Calculated properties

Compound & Symmetry & measured & Functional & Computed band gap E$_{g}$ [eV] \\
\hline
Pt$_{4}$AgIn$_{5}$ & P3m1, no. 156 & - & DFT-r2SCAN & 0.0 \\
Ca$_{2}$PbZr$_{3}$O$_{9}$ & Pnma, no. 62 & - & DFT-HSE06 & 4.5 \\
NH$_{4}$K$_{3}$Na$_{3}$Tl$_{3}$Be$_{4}$InAlF$_{22}$ & P1, no. 1 & - & DFT-HSE06 & 5.5 \\
Rb$_{3}$Ca$_{2}$VMo$_{2}$O$_{12}$ & C2, no. 5 & - & DFT-r2SCAN & 3.5 \\
molybdic oxide & P-1, no. 2 & MoO3 (Pnma): band gap 2.9 eV (direct) & r²SCANh & 2.7 \\
CaSnN2 & Fd-3m & CaSnN2 (R-3m): band gap 2.3 eV (UV-vis diffuse reflectance) & DFT-HSE06 & 2.7 \\
V$_{5}$O$_{4}$S & P6$_{3}$/mmc, no. 194 & - & DFT-HSE06 & 2.9 \\
AlSi$_{8}$As & Pmn2$_{1}$, no. 31 & - & DFT-HSE06 & 1.2 \\
Ra$_{2}$ZrSi$_{2}$O$_{8}$ & C2/m, no. 12 & - & DFT-HSE06 & 5.8 \\
Sb2O3 & Fd-3m & band gap 4.2 eV (senarmontite) & DFT-r2SCAN & 3.7 \\
silicon phosphide & P-3m1, no. 164 & SiP (Cmc21): band gap 1.71 eV & GW (G0W0@r²SCAN) & 1.9 \\
PoO(SeO$_{3}$) & Pmc2$_{1}$, no. 26 & - & DD-r²SCANH with spin-orbit coupling & 4.0 \\